Computed values

HSE06@PBE gives wurtzite ZnSe (#186) (at 1 GPa) a calculated Eg (direct) of 2.500 eV. In the lab, ZnSe (wurtzite, P63mc) at ambient pressure shows a band gap of 2.8 eV (300 K, direct).
PBE0 predicts that rock-salt BaTe (Fm-3m) has a calculated Eg (direct) of 3.282 eV.
DFT (PBEsol) gives c-BAs (at 6 GPa) a calculated Eg (direct) of 3.310 eV. Experimentally, BAs (zinc blende, F-43m) at ambient pressure has a smallest direct gap of 4.12 eV (300 K, spectroscopic ellipsometry).
GW (G0W0@PBE) predicts that Nowotny–Juza LiZnAs has a calculated Eg (direct) of 1.427 eV. As measured, it has a band gap of 1.51 eV.
HSE06@PBE gives antifluorite Li2S (#225) (at 20 GPa) a calculated Eg (direct) of 6.328 eV.
DFT (PBEsol) gives ZrCoP (#216) a calculated Eg (direct) of 2.012 eV.
DFT (r2SCAN) gives vacancy-ordered double perovskite Rb2SnCl6 (at 0.5 GPa) a calculated Eg (direct) of 3.012 eV. Experimentally, Rb2SnCl6 (Fm-3m) at ambient pressure has an optical gap of 4.42 eV (powder, diffuse reflectance).
HSEsol gives 3C-SiC (F-43m) a calculated Eg (direct) of 5.698 eV. As measured, it has a smallest direct gap of 6.0 eV (cubic, 300 K).